Computed values

| crystal | space group | case | theory | remark | result | experiment |
|---|---|---|---|---|---|---|
| Ti3SbGa2N2 | P3m1 | - | SG4 | - | density of states within about 0.2 eV of the Fermi level 0.528 states/eV per atom | - |
| MoVB4 | P6/mmm | - | DFT (PBEsol) | - | resistivity at 300 K 22.8 μΩ cm | - |
| epsilon-Ti2N | P42/mnm | +1.5% uniaxial strain along [110] | PET-OMat-S (machine-learned potential) | without LO-TO splitting | top optical phonon 620 cm⁻¹ | - |
| Rh2ZnAl | Fm-3m | +1% uniaxial strain along [001] | HSE06 hybrid DFT | without LO-TO splitting | top optical phonon 299 cm⁻¹ | - |
| TiSn | P6_3/mmc | on the lattice of TiGe | HSE06 hybrid DFT | without LO-TO splitting | top optical phonon 374 cm⁻¹ | - |
| PNO2F6 | Cmmm | at 0.5 GPa | HSE06+D3 | - | computed smallest direct gap 5.427 eV | - |
| Ra2LaSbO6 | R-3 | +1.5% uniaxial strain along [11-20], other dimensions held | r2SCAN meta-GGA | doubtful | uniaxial stress, positive in tension 2.977 GPa | - |
| BTe | R-3m | - | HSE06+D3(BJ) | - | computed band gap 2.10 eV | - |
| Ga2BP3 | Cmc2_1 | +0.75% uniaxial strain along [010] | MS0 | - | energy relative to the unstrained cell 0.698 meV/atom; uniaxial stress, positive in tension 1.551 GPa | - |
| Zr2WAu | Fm-3m | - | PET-OMat-S (machine-learned potential) | without LO-TO splitting | top optical phonon 192 cm⁻¹ | - |
| GaN (gallium nitride) | - | +4.5% shear strain between [1-100] and [11-20] | r2SCAN meta-GGA | - | energy relative to the unstrained cell 8.271 meV/atom; shear stress 5.179 GPa | - |
| MgIn2 | Cmmm | - | r2SCAN meta-GGA | - | energy of formation -0.04 eV per atom | - |
| ZnAl2GeN4 | I-42m | - | BLYP+U | - | mean electronic relative permittivity 4.890; long-wavelength refractive index (mean over directions) 2.211; birefringence (extraordinary less ordinary index) 0.006 | - |
| LiTaOsGe | F-43m | on the lattice of LiTaOsSi | DFT (PBEsol) | - | computed smallest direct gap 1.689 eV | - |
| Cd3Zn2Se2Te3 | R3m | - | r2SCAN meta-GGA | - | lowest optical phonon at the zone centre (negative if imaginary) 23.94 cm⁻¹ | - |
| Sr2Ga2Si2PN5 | P1 | on the lattice of Sr2Al2Si2PN5 | DFT (PBEsol) | - | lowest optical phonon at the zone centre (negative if imaginary) 98.60 cm⁻¹; mean electronic relative permittivity 6.303; long-wavelength refractive index (mean over directions) 2.510 | - |
| Hf4Al3 | P6/mmm | - | HSE06 hybrid DFT | - | density of states within about 0.2 eV of the Fermi level 0.271 states/eV per atom | - |
| Ca6InGaO2 | Fm-3m | at 4 GPa | WC | - | computed band gap 0.00 eV | - |
| TaPt | P4/nmm | -1.5% biaxial strain in the (100) plane | optB88-vdW | - | density of states within about 0.2 eV of the Fermi level 0.485 states/eV per atom; mean Fermi velocity 5.455 10⁵ m/s; energy relative to the unstrained cell 5.067 meV/atom; mean in-plane stress, positive in tension -3.186 GPa | - |
| HgSnZn2Te4 | I-4 | - | DFT (PBEsol) | - | volume 33.2 Å³ per atom | - |
| Lu2AsBi | R-3m | +2.4% biaxial strain in the (0001) plane, other dimensions held | OFR2 | - | density of states within about 0.2 eV of the Fermi level 0.143 states/eV per atom; energy relative to the unstrained cell 14.62 meV/atom; mean in-plane stress, positive in tension 3.678 GPa | - |
| chalcopyrite AGSe | I-42d | +1.6% uniaxial strain along [110] | GW (G0W0 from HSE06) | - | computed band gap 1.69 eV | unstrained AgGaSe2 (chalcopyrite, I-42d): band gap 1.82 eV |
| Na2BaSnCl6 | R3 | on the lattice of Na2SrSnCl6 | PET-OMAD-S (machine-learned potential) | - | lowest optical phonon at the zone centre (negative if imaginary) 56.42 cm⁻¹ | - |
| Pd2CuSn4 | R-3m | +0.8% biaxial strain in the (10-10) plane | HSE06 hybrid DFT | - | volume 20.9 Å³ per atom | - |
| HgZn4Te4S | I-4 | - | DFT (PBEsol) | - | volume 27.0 Å³ per atom | - |
| L11 PtCu | R-3m | at 3 GPa | HSE06 hybrid DFT | - | lowest optical phonon at the zone centre (negative if imaginary) 108.8 cm⁻¹ | - |
| K2BaSrI6 | C2/m | - | B3LYP | - | computed band gap 5.03 eV | - |
| TaAl3 (tantalum trialuminide) | P4/mmm | - | r2SCAN meta-GGA | - | volume 16.4 Å³ per atom | TaAl3 (I4/mmm): volume 15.75 Å³/atom (293 K, diffraction) |
| CaAuAl | P4/nmm | - | PET-MAD-S 1.6 (machine-learned potential) | - | bulk modulus 61 GPa | - |
| Cs2PuBr3Cl3 | P1 | - | HSE06+SOC | - | computed band gap 2.44 eV | - |
| purple plague (AuAl2) | - | -0.5% biaxial strain in the (111) plane | HSEsol+SOC | without LO-TO splitting | top optical phonon 275 cm⁻¹ | - |
| Zr3Pd5AuAl3 | Imm2 | - | r2SCAN meta-GGA | - | mean distance from Pd to its 8 nearest neighbours 2.793 Å | - |